PBEsol run on ScIn3N4 [Cm] (remark: doubtful) finished: harmonic average of the effective mass of holes over crystal directions = 0.324 m0
HSE06@PBE run on magnesium cadmium oxide (MgCd₂O₃) [P3̄m1], -2% equibiaxial strain in (0001) finished: computed direct gap Eg,dir = 1.905 eV
rev-vdW-DF2 run on ordered PtS₀.₅Se₁.₅ [Pm], Pm configuration, 33% heteroatomic pairs finished: V/N = 20.0 Å^3/atom
PBE run on Tm3CoGa8Ge2 [Pmmm] finished: V/N = 18.9 Å^3/atom
EAM (force field) run on Fe6Co [C2/m] finished: bulk modulus K = 175 GPa
SevenNet-0 (machine-learned potential) run on Hg₃SSeTe [P3m1] finished: min. optical phonon freq. at Γ (imag. as negative) = 15.43 cm-1
r2SCAN run on ordered ZnS₀.₅Se₀.₅ [R3m] finished: electron effective mass m* = 0.17 m0
optB88-vdW run on α-silver(II) fluoride, +1% equibiaxial strain in (001) (remark: doubtful: the cell may not be fully relaxed) finished: V/N = 14.3 Å^3/atom; vs measured: unstrained AgF2 (Pbca): volume = 13.59 Å³/atom (diffraction)
PBE run on Zn4SiGe3N8 [P1] finished: harmonic average of the effective mass of holes over crystal directions = 1.171 m0
PBE+rVV10L run on tetragonal calcium titanate perovskite, -2% equibiaxial strain in (001) finished: computed band gap = 2.33 eV; vs measured: unstrained CaTiO3 (Pnma): band gap = 3.5 eV (powder)
revTPSS run on SbSe₂F [Amm2] finished: D(E) averaged from about 0.2 eV below to about 0.2 eV above EF = 0.415 states/eV per atom
revTPSS run on intermetallic MnFe₂ [C2/m] finished: D(E) averaged from about 0.4 eV below to about 0.4 eV above EF = 0.984 states/eV per atom, maximum local spin moment = 1.750 μ_B